Simulation summary

We ran DFT (r2SCAN) on HfS$_{2}$ (hafnium(IV) sulfide) (space group Fm$\bar{3}$m) and found that its mean atomic volume is 19.9 Å³ per atom.

We ran MACE-MPA-0 (machine-learned potential) on YTaO4 (space group C2/m) and found that its G$_{VRH}$ is 40.13 GPa and its VRH-averaged elastic modulus E is 110.1 GPa. Measurements on YTaO4 (P2/c) find a Young's modulus of 182 GPa (film, nanoindentation).

When ordered Sn$_{0.25}$Si$_{0.75}$O$_{2}$ (space group P1) is calculated with DFT-PBEsol, the heat of formation is -2.43 eV/atom.

We ran DFT-PBEsol on Cd3InScO6 (space group R3m) and found that its electron band mass is 0.15 m_e.

When VWN$_{2}$ (space group R$\bar{3}$m) (at a pressure of 20 GPa) is calculated with DFT-PBEsol (remark: doubtful), the density of electronic states g(E) within roughly 0.2 eV on either side of the Fermi level is 0.690 states/eV per atom and the average electron speed at the Fermi level is 3.996 10⁵ m/s.

We ran DFT-PBEsol on Co$_{2}$Cu$_{2}$Al (space group Imm2) (-1% [100] uniaxial strain) and found that its magnetic moment is 0.54 μB per atom.

When Ba$_{2}$TiSnO$_{6}$ (space group P4/mmm) (at a pressure of 12 GPa) is calculated with rigid-ion Morse (force field), the mean atomic volume is 12.6 Å³ per atom.

We ran DFT (r2SCAN) on NaTiNBr (space group R3m) and found that its magnetic moment is 0.25 μB per atom.